First-principles data

Compound  Symmetry  Case  Method  Lattice constant a [Å]  Lattice constant c [Å]  Density [g/cm³]  Mean distance to the nearest neighbour [Å]  Shortest distance from O to its first shell of neighbours [Å]  Longest distance from O to its first shell of neighbours [Å]  experiment
NaRuO2  R-3m  -1.5% uniaxial strain along [0001]  DFT (PBE)  3.118  15.74  5.866  2.167  2.098  2.098  unstrained NaRuO2 (R-3m): a = 3.018, c = 16.493 Å (diffraction)